{"compound": "hexagonal HfN2Zr", "space_group": "P-6m2", "system": "+2.25% equibiaxial strain in (10-10)", "method": "DFT (PBEsol)", "volume [Å³/atom]": 12}
{"compound": "trigonal Al3As2P", "space_group": "P3m1", "method": "DFT-LDA", "hole mass (harmonic mean over directions) [m_e]": 0.307, "shear modulus (Hill average) [GPa]": 42.79, "Young's modulus (Hill average) [GPa]": 108.9, "elastic constant C11 [GPa]": 145.3, "elastic constant C12 [GPa]": 51.49}
{"compound": "rutile GeO2", "space_group": "P42/mnm", "experiment": "band gap 4.68 eV (rutile, 10 K, optical absorption)", "method": "DFT (PBE)", "calculated band gap [eV]": 1.1}
{"compound": "orthorhombic Hf3N4V", "space_group": "Imm2", "method": "rVV10", "density of states within about 0.2 eV of the Fermi level [states/eV per atom]": 0.434}
{"compound": "α-beryllium iodide", "space_group": "Ibam", "method": "PBE+D3(BJ)", "remark": "doubtful", "hole mass (harmonic mean over directions) [m_e]": 0.722}
{"compound": "orthorhombic AlInN2", "space_group": "Pmc21", "method": "DFT (PBEsol)", "volume [Å³/atom]": 13}
{"compound": "rhombohedral GaInO3", "space_group": "R3", "method": "DFT (PBEsol)", "elastic constant C33 [GPa]": 208.2, "elastic constant C44 [GPa]": 49.58}
{"compound": "D022 niobium trialuminide", "system": "shear strain of +1.5% between the [110] and [001] directions", "method": "PET-OMat-S (machine-learned potential)", "lowest optical phonon at the zone centre (negative if imaginary) [cm⁻¹]": 175.1}
{"compound": "AlB2N3", "space_group": "C2/m", "method": "PET-OMAD-S (machine-learned potential)", "remark": "doubtful: it includes the strain energy of another functional's geometry", "energy of formation [eV/atom]": -1.0}
{"compound": "HfTi3O8", "space_group": "C222", "system": "at 8 GPa", "method": "DFT (PBEsol)", "lattice constant a [Å]": 5.379, "lattice constant b [Å]": 9.567, "lattice constant c [Å]": 5.388, "density [g/cm³]": 5.391, "mean distance to the nearest neighbour [Å]": 1.920, "shortest distance from O to its first shell of neighbours [Å]": 1.891}
{"compound": "CaTiO3", "space_group": "P4mm", "experiment": "CaTiO3 (orthorhombic perovskite, Pnma): smallest direct gap 3.5 eV (Gamma-Gamma, approximate)", "method": "HSE06+D3(BJ)", "calculated smallest direct gap [eV]": 4.483}
{"compound": "PdNi2", "space_group": "C2/c", "system": "+1.6% biaxial strain in the (010) plane, other dimensions held", "method": "DFT (PBEsol)", "calculated band gap [eV]": 0.0}
{"compound": "tetragonal Al2O2Te", "space_group": "I4/mmm", "method": "r2SCAN meta-GGA", "calculated band gap [eV]": 0.0}
{"compound": "HfZrTi2N2", "space_group": "P21", "system": "-3.6% biaxial strain in the (010) plane", "method": "DFT-LDA", "density of states within about 0.4 eV of the Fermi level [states/eV per atom]": 0.576}
{"compound": "Ga2SSe", "system": "isolated sheet, biaxially strained in plane by +3%", "method": "PBE+SOC", "electron affinity [eV]": 4.4}
{"compound": "rhombohedral Cd4SeTe3", "space_group": "R3m", "system": "at 2 gigapascals", "method": "DFT (PBEsol)", "volume [Å³/atom]": 32}
{"compound": "monoclinic O5TaV", "space_group": "Pm", "experiment": "O5TaV (Pnma): volume 16.19 Å³/atom (diffraction)", "method": "DFT-LDA", "volume [Å³/atom]": 12}
{"compound": "trigonal NaSbSeTe", "space_group": "P3m1", "method": "DFT (PBEsol)", "hole mass (harmonic mean over directions) [m_e]": 0.083}
{"compound": "Si4CGe3", "space_group": "Amm2", "system": "+1% uniaxial strain along [010]", "method": "DFT (PBEsol)", "density of states within about 0.2 eV of the Fermi level [states/eV per atom]": 0.128, "energy relative to the unstrained cell [meV/atom]": 0.924, "uniaxial stress, positive in tension [GPa]": 1.563}
{"compound": "rock-salt AlAs", "space_group": "Fm-3m", "experiment": "AlAs (cubic, F-43m): formation enthalpy -116.3 kJ/mol (298 K)", "method": "DFT (PBE)", "energy of formation [eV/atom]": -0.2}
{"compound": "orthorhombic AsNbPTa", "space_group": "Pmm2", "system": "-1.5% equibiaxial strain in (001)", "method": "DFT (PBE)", "volume [Å³/atom]": 17}
{"compound": "tetragonal Ba2Cl4I2Mg", "space_group": "I4/mmm", "system": "at 1.5 gigapascals", "method": "DFT (PBE)", "calculated band gap [eV]": 3.6}
{"compound": "orthorhombic O8Ti3Zr", "space_group": "Cmmm", "method": "DFT (PBE)", "remark": "doubtful", "mean electron mass [m_e]": 1.04}
{"compound": "orthorhombic Al3InN6Sc2", "space_group": "Amm2", "method": "PET-OMAD-S+D3(BJ) (machine-learned potential)", "energy of formation [eV/atom]": -1.3}